LiMgZn2GaO5 [P21] | DFT-r2SCAN | volume: 11 Å³/atom
Li2CaTiO4 [#121] | DFT-r2SCAN | volume: 11 Å³/atom
Ba3Al3As5 [#167] | r2SCAN+rVV10 | volume: 29 Å³/atom [experiment: volume = 29.11 Å³/atom (200 K, diffraction)]
NiTi4Te8 [#156] | DFT-r2SCAN | volume: 26 Å³/atom